Simulation summary

* hexagonal Ag3ClBr2 in P-6m2, #187: PET-OMat-S (machine-learned potential) average volume per atom 24 A^3/atom
* α-Ti in P63/mmc, -0.8% biaxial strain in the (0001) plane: DFT-r2SCAN average volume per atom 17 A^3/atom [expt.: unstrained Ti (P63/mmc): volume 17.66 Å³/atom (diffraction)]
* 2H-WSe2 in P63/mmc, #194: GFN1-xTB (tight binding) average volume per atom 19 A^3/atom [expt.: volume 20.15 Å³/atom (diffraction)]
* monoclinic Bi2Sb2Se3Te3 in Cm, #8: PBE+D3(BJ) average volume per atom 30 A^3/atom
* cubic RbSnBr3 in Pm-3m, #221, +1% biaxial strain in the (111) plane: PET-MAD-S 1.6+D3(BJ) (machine-learned potential) average volume per atom 39 A^3/atom
* monoclinic Zr3NbMo2N6 in Cm, #8: PET-MAD-S 1.6 (machine-learned potential) average volume per atom 11 A^3/atom
* ZnTe: WC average volume per atom 28 A^3/atom [expt.: volume 28.22 Å³/atom (diffraction)]
* YCd2InO5 in P63/mmc: DFT-r2SCAN average volume per atom 15 A^3/atom
* WC-type MoP, -0.8% uniaxial strain along [0001]: DFT-r2SCAN average volume per atom 14 A^3/atom [expt.: unstrained MoP (P-6m2): volume 14.35 Å³/atom (diffraction)]
* rhombohedral NiF3 in R-3c, #167: DFT-PBEsol average volume per atom 11 A^3/atom
* hexagonal TiO2 in P6222, #180: PET-OMat-S (machine-learned potential) average volume per atom 20 A^3/atom [expt.: TiO2 (P42/mnm): volume 10.41 Å³/atom (diffraction)]
* SnGeSi2O8 in P2/m, +1% uniaxial strain along [010]: DFT-PBE average volume per atom 10 A^3/atom
* Ba3ZrSn2O9 in P4/mmm, -0.5% uniaxial strain along [001]: PET-OMat-S+D3(BJ) (machine-learned potential) average volume per atom 15 A^3/atom
* cubic MgNiCr4O8 in F-43m, #216, +2.4% biaxial strain in the (111) plane: DFT-PBEsol average volume per atom 10 A^3/atom
* trigonal TaZrN2 in P3m1, #156, at 6 GPa: DFT-PBE average volume per atom 14 A^3/atom
* rhombohedral Cd2Hg5Te7 in R3m, #160: DFT-r2SCAN average volume per atom 35 A^3/atom